Simulation summary

[LDA] monoclinic indium germanate: calculated band-gap energy = 1.85 eV; vs observed: band gap 4.43 eV
[EAM (force field)] CoAg2Al [P3m1], -0.75% uniaxial strain along [11-20]: mean atomic volume = 15.5 Å3/atom
[WC] AgCu7O4 [P2/m]: mean atomic volume = 13.0 Å3/atom
[PBE] tetragonal Fe-Co-Ni compound Fe2Co3Ni2 [I4mm]: calculated band-gap energy = 0.00 eV
[PBEsol] trigonal MgZn3S3Te [P3m1], uniaxially strained by +1.5% along [11-20]: strain energy Es = 1.091 meV per atom, σ_uniaxial (tensile > 0) = 1.047 GPa
[AM05] 2H-BaMnO3 [P63/mmc], spins alternating (0001) planes: calculated band-gap energy = 1.71 eV
[PBEsol] Pr2CuO4 [I4/mmm], -1% uniaxial strain along [100]: mean atomic volume = 12.8 Å3/atom; vs observed: unstrained Pr2CuO4 (I4/mmm): volume 13.69 Å³/atom (diffraction)
[GFN1-xTB (tight binding)] orthorhombic tungsten molybdenum sulfide (W3MoS8) [Imm2], uniaxially strained by -2% along [100]: calculated lowest direct bandgap = 1.715 eV; vs observed: Mo0.25W0.75S2 (alloy, P63/mmc): band gap 2.27 eV (1 layer, 300 K, scanning tunnelling spectroscopy)
[PBE+D3] cubic aluminum antimonide: mean atomic volume = 29.8 Å3/atom; vs observed: volume 28.86 Å³/atom (diffraction)
[PBEsol] orthorhombic Cd2ZnS2Se [Imm2], uniaxially strained by +3% along [100]: electron effective mass = 0.10 m_e
[r2SCAN] Ta5NbN3 [Cm], +1% biaxial strain in the (001) plane: near-Fermi-level density of states (DOS, window half-width ≈ 0.2 eV) = 0.320 states/eV per atom, strain energy Es = 4.449 meV per atom, average in-plane normal stress (+ tensile, − compressive) = 5.114 GPa
[PBEsol] trigonal yttrium scandium nitride (YSc2N3) [P-3m1] (remark: without LO-TO splitting): highest Γ-point phonon frequency = 613 cm^-1
[PBE+D3] trigonal gallium aluminum nitride (GaAl2N3) [P3m1], uniaxially strained by +3% along [0001] (remark: doubtful): harmonic mean of the directional hole effective masses = 0.557 m_e
[PET-OMat-S (machine-learned potential)] tetragonal Fe-Co-Mn-Ni compound Fe7CoMnNi5 [P4mm]: mean atomic volume = 11.1 Å3/atom
[HSE06@PBE] trigonal Ba-Ca-Bi compound BaCa2Bi2 [P-3m1]: calculated lowest direct bandgap = 1.914 eV
[LDA] rutile stannic oxide [P42/mnm], uniaxially strained by +1% along [001]: strain energy Es = 1.086 meV per atom, σ_uniaxial (tensile > 0) = 2.847 GPa
[PBEsol] monoclinic CSi3O8 [C2/m]: mass per unit volume = 4.064 g/cc, mean nearest-neighbour distance = 1.656 Å, lattice constant a = 8.515 Å, unit cell dimension b = 5.124 Å, lattice parameter c = 4.203 Å, lattice parameter β (conventional cell) = 91.78 °
[LDA] rhombohedral FeCoC2O6 [R-3], biaxially strained by -0.8% in the (0001) plane: lattice constant a = 4.562 Å, lattice parameter c = 14.50 Å, mass per unit volume = 4.476 g/cc, mean nearest-neighbour distance = 1.439 Å, minimum distance from O to its nearest neighbors = 1.288 Å, maximum distance from O to its first-shell neighbors = 1.288 Å
[PBE] HfTiSe2Te2, nanosheet, strained +2% along both in-plane axes: strain energy Es = 5.758 meV per atom, average in-plane stress (tensile positive) = 1.178 N/m
[PET-OMat-S (machine-learned potential)] orthorhombic Fe-Co-Pd-Ni compound Fe4CoPdNi2 [Amm2], biaxially strained by +1.5% in the (001) plane: mean atomic volume = 12.2 Å3/atom
[PET-OMat-S (machine-learned potential)] face-centered cubic titanium: Hill shear modulus = 34.29 GPa, Hill Young's modulus EH = 90.72 GPa, elastic stiffness coefficient c11 = 116.0 GPa, elastic stiffness coefficient c12 = 70.09 GPa, elastic stiffness coefficient c44 = 44.87 GPa; vs observed: Ti (P63/mmc): shear modulus 45 GPa (298 K, annealed); Ti (hcp, P63/mmc): Young's modulus 110 GPa
[r2SCAN] 4H-silicon carbide [P63mc], initial space group P63mc, form 1 (remark: doubtful: it includes the strain energy of another functional's geometry): total energy with respect to the P-6m2 structure = -509.3 meV per atom
[PBE] B33 ZrPt: near-Fermi-level density of states (DOS, window half-width ≈ 0.2 eV) = 0.464 states/eV per atom, ⟨vF⟩ = 4.242 10⁵ m/s
[PBE] MoCu [P4/mmm]: near-Fermi-level density of states (DOS, window half-width ≈ 0.2 eV) = 0.684 states/eV per atom, ⟨vF⟩ = 5.671 10⁵ m/s
[HSE06@PBE] gallium sesquisulfide, nanosheet: calculated lowest direct bandgap = 1.595 eV
[PBE] Ba3V2O7 [I4/mmm]: mean atomic volume = 14.0 Å3/atom
[LDA] monoclinic lead hafnium titanium oxide (Pb3HfTi2O9) [Pm]: calculated band-gap energy = 1.96 eV
[PBEsol] orthorhombic titanium monosilicide [Cmmm], biaxially strained by -1.5% in the (001) plane: maximum distance from Ti to its first-shell neighbors = 2.789 Å, strain component in the direction normal to (001) = 1.178 %
[PBE+D3(BJ)] trigonal Bi6TeSe5 [P3m1], biaxially strained by -1.5% in the (0001) plane: lattice constant a = 4.194 Å, lattice parameter c = 23.20 Å, mass per unit volume = 8.346 g/cc, mean nearest-neighbour distance = 2.942 Å, minimum distance from Bi to its nearest neighbors = 2.864 Å, maximum distance from Bi to its first-shell neighbors = 3.408 Å
[r2SCAN+D3(BJ)] Mg3H4O5 [P-3m1], +2% uniaxial strain along [1-100]: average Poisson strain = -0.382 %
[Stillinger-Weber (force field)] trigonal cadmium zinc selenide (CdZnSe2) [P3m1]: mean atomic volume = 25.1 Å3/atom
[PBE] rhombohedral Pb3Zn2S4Se [R3m]: formation energy from the elements = -0.57 eV per atom